When TiGeO<sub>4</sub> in F-43m, #216 is calculated with DFT (PBE), the volume per atom is 23.4 Å³/atom.
We ran DFT (PBE) on BaAlSiH in P3m1 (-0.5% biaxial strain in the (0001) plane) and found that its volume per atom is 21.0 Å³/atom.
When SnGeS<sub>2</sub>Te<sub>2</sub> in Pm, #6 is calculated with DFT-LDA, the volume per atom is 24.3 Å³/atom.
We ran r2SCAN meta-GGA on WMo<sub>2</sub>C<sub>3</sub> in P-6m2, #187 (at 3 gigapascals) and found that its volume per atom is 10.3 Å³/atom.
When Cs<sub>2</sub>TlMnF<sub>6</sub> in Fm-3m, #225 is calculated with DFT (PBE), the volume per atom is 20.3 Å³/atom.
We ran PET-OMAD-S (machine-learned potential) on PtPdTe<sub>4</sub> in P2<sub>1</sub>/c, #14 (+1.2% [001] uniaxial strain) and found that its volume per atom is 23.9 Å³/atom.
When WMoSe<sub>2</sub>Te<sub>2</sub> in Cm, #8 is calculated with rev-vdW-DF2, the volume per atom is 23.1 Å³/atom.
We ran DFT (PBE) on Ni<sub>2</sub>GaAl<sub>2</sub> in P3m1, #156 and found that its volume per atom is 14.0 Å³/atom.
When NaNiAsO<sub>4</sub> in R-3, #148 is calculated with PBE+U, the volume per atom is 13.9 Å³/atom.
When Zr2Ag in I4/mmm is calculated with MACE-MPA-0 (machine-learned potential), the volume per atom is 21.5 Å³/atom. In experiments on it, the volume is 21.08 Å³/atom (diffraction).
When SnGe2SiO8 in Imm2 is calculated with DFT (PBEsol), the volume per atom is 9.7 Å³/atom.
We ran DFT-LDA on NbMoS<sub>4</sub> in R3m, #160 and found that its volume per atom is 17.3 Å³/atom.